Formula	Space group	Functional	Remark	Formation energy [eV atom⁻¹]	observed
Al3Te4	Fd-3m, cubic	PBE+D3(BJ)	doubtful: it includes the strain energy of another functional's geometry	-0.3	-
Ag3CuNi2Sn2	Pm, monoclinic	r2SCAN meta-GGA	-	0.1	-
LaBi2O4Br	P4/mmm, tetragonal	MACE-MPA-0 (machine-learned potential)	-	-2.1	-
SnAsF	P3m1, trigonal	PET-MAD-S 1.6 (machine-learned potential)	doubtful: it includes the strain energy of another functional's geometry	-0.7	-
Ag2B	P42/mnm	PBE+D3(BJ)	doubtful: it includes the strain energy of another functional's geometry	0.8	-
Co3Pt2Si10	C2/m, monoclinic	r2SCAN meta-GGA	-	-0.4	-
willemite-II Si3N4	I-43d	SevenNet-l3i5 (machine-learned potential)	-	-1.0	Si3N4 (P63): formation enthalpy -828 kJ/mol (powder, 298.15 K, fluorine combustion calorimetry)
MnFe2CoB2	Cm, monoclinic	MS2	doubtful: it includes the strain energy of another functional's geometry	-0.2	-
Ta3C2Si	P-3m1, trigonal	DFT-LDA	-	-0.5	-
ZrSi5C2Ge4	Cm	rSCAN	doubtful: it includes the strain energy of another functional's geometry	0.1	-
LiSb2GaSe5	P3m1	PET-OMat-S (machine-learned potential)	doubtful: it includes the strain energy of another functional's geometry	-0.4	-
PbCdS2	R-3m, rhombohedral	DFT-LDA	-	-0.7	-
SnO2 (tin dioxide)	Imma, orthorhombic	DFT (PBEsol)	-	-1.5	SnO2 (rutile, P42/mnm): formation enthalpy -138.8 kcal/mol
ScInAlN3	P3m1	MACE-MPA-0+D3(BJ) (machine-learned potential)	-	-1.1	-
Sb2TeSe	P3m1	PBE+D3(BJ)	-	-0.2	-
Pb2SSe	P3m1, trigonal	PET-OMAD-S (machine-learned potential)	-	-0.4	-
TiTaMo	Imma	r²SCAN+rVV10	doubtful: it includes the strain energy of another functional's geometry	-0.1	-
LiMgSb	P4/nmm, tetragonal	optB88-vdW	-	-0.6	-
MgZn4O5	R3m, rhombohedral	DFT (PBEsol)	-	-1.9	-
ZrSiO4 (zirconium silicate)	I41md, tetragonal	DFT-LDA	-	-3.3	ZrSiO4 (zircon, I41/amd): formation enthalpy -2033.4 kJ/mol
GeSi5C6	P3m1, trigonal	DFT-LDA	-	-0.2	-
Mg3Zn5O8	C2, monoclinic	DFT-LDA	doubtful: it includes the strain energy of another functional's geometry	-2.1	-
Ga5P2As3	Cm, monoclinic	r²SCAN+D3(BJ)	doubtful: it includes the strain energy of another functional's geometry	-0.5	-
In4PAs3	Cmm2, orthorhombic	DFT-LDA	-	-0.2	-